Calculated properties

At the PBE level, Sc2Co in I4/mcm shows a formation energy of -0.3 eV/atom. Measurements on it find a formation enthalpy of -0.277 eV per atom (give or take 0.02, by direct synthesis calorimetry).